DFT results

PBEsol predicts that TiLi2Al intermetallic (Fm-3m, No. 225) has a computed E_gap of 0.0 eV.
HSE06@PBE predicts that cesium peroxide (Immm, No. 71) (biaxial ε_∥ = -1.2%, (001) plane) has a computed E_gap of 3.4 eV.
GW (G0W0 from PBE) gives magnesium silicide (Fm-3m, No. 225) a computed E_gap of 0.6 eV. Experimentally, it has a band gap of 0.77 eV (cubic).
HSE06@PBE gives MgAl2O4 spinel (Fd-3m) a computed E_gap of 7.1 eV.
PBE predicts that rock salt lithium chloride (Fm-3m, No. 225) (4 GPa) has a computed E_gap of 6.8 eV. In experiments on LiCl (rock salt, Fm-3m) at ambient pressure, the band gap is 9.4 eV (mostly low-temperature values).
r²SCAN gives rock salt zirconium nitride (+0.75% shear, axes [110] and [001]) a computed E_gap of 0.0 eV. As measured, unstrained ZrN (NaCl type, Fm-3m) has a band gap of 0 eV (a metal, no gap).
HSE06 predicts that NaI (Fm-3m) has a computed E_gap of 4.8 eV. In experiments on it, the band gap is 5.9 eV (at an uncertain temperature).
PBE gives tr3-calcium disilicide (+2.4% strain applied along the [11-20] axis) a computed E_gap of 0.0 eV. Experiment gives unstrained CaSi2 (3-layer polytype, R-3m) a band gap of 0 eV (metallic, no gap).
LDA gives BeSO4 (I-4) a computed E_gap of 7.1 eV.
PBE0@PBE gives gallium aluminum phosphide (Ga2AlP3) (Imm2, No. 44) a computed E_gap of 2.9 eV.
PBEsol predicts that TaRuRhAl intermetallic (P4mm, No. 99) has a computed E_gap of 0.0 eV.
PBE0 predicts that rock-salt SrTe (Fm-3m) has a computed E_gap of 3.2 eV. As measured, it has a smallest direct gap of 3.6 eV (optical spectroscopy).